First-principles data

formula & space group & measured & method & V/N [Å^3/atom] \\
\hline
Rh2VTa & P4/mmm & - & r2SCAN & 14.7 \\
WNi2Zn & P4/mmm & - & r2SCAN & 12.3 \\
ordered W0.5Mo0.5Ni & Pm & - & r2SCAN & 13.0 \\
ScAuTe2 & P21/c & - & r2SCAN+rVV10 & 28.4 \\
AlRhTm & Pnma & - & r2SCAN & 18.4 \\
BiPtSb & P213 & - & r2SCAN & 24.4 \\
Pu3MnLi4Se8 & R-3m & - & r2SCAN & 23.1 \\
ZnPt2Ta & P4/mmm & - & r2SCAN & 15.2 \\
La4Pd2N & C2/m & - & r2SCAN & 25.2 \\
Bi2Mg2Ba2Sb & C2/m & - & r2SCAN+rVV10 & 35.4 \\
germanium oxide & C2 & GeO2 (P42/mnm): volume = 9.20 Å³/atom (diffraction) & r2SCAN & 16.9 \\
BaH2O & P4/nmm & - & r2SCAN & 14.0 \\